Simulation summary

With PBEsol+SOC, we obtain for AlMn (space group Cmcm) a total magnetic moment per atom of 1.30 μB/atom.
Calculations on NiCs2Br5 (space group I4mm) with MS1 yield a total magnetic moment per atom of 0.12 μB/atom.
Calculations on AlNi4Co2Ge5 (space group I4/mmm) with optB88-vdW yield a total magnetic moment per atom of 0.08 μB/atom.
Calculations on FeLaO3 (space group Imma) with r2SCAN meta-GGA yield a total magnetic moment per atom of 0.98 μB/atom. In the lab, FeLaO3 (orthorhombic perovskite, Pnma) shows a saturation moment per atom of 0.0088 μB (single crystal, in a saturating field, weak ferromagnetic moment of canted antiferromagnet).
Calculations on ZnAlGa2Fe8 (space group P-1) with optB88-vdW yield a total magnetic moment per atom of 1.47 μB/atom.
With DFT-LDA, we obtain for CuCrTe4 (space group P2/m) a total magnetic moment per atom of 0.43 μB/atom.
Calculations on ZnMnCl2 (space group C2/m) (on the lattice of MnHgCl2) with HSE06 hybrid DFT (remark: doubtful: it relaxed to a cell whose proportions differ from the given one's by over 8%) yield a total magnetic moment per atom of 0.00 μB/atom.
Calculations on Cu2Sb-type MnAlGe (space group P4/nmm) with r2SCAN meta-GGA yield a total magnetic moment per atom of 0.79 μB/atom. In experiments on MnAlGe (P4/nmm), the net moment is 0.567 μB/atom (extrapolated to 0 K, by magnetisation measurements, on a single crystal).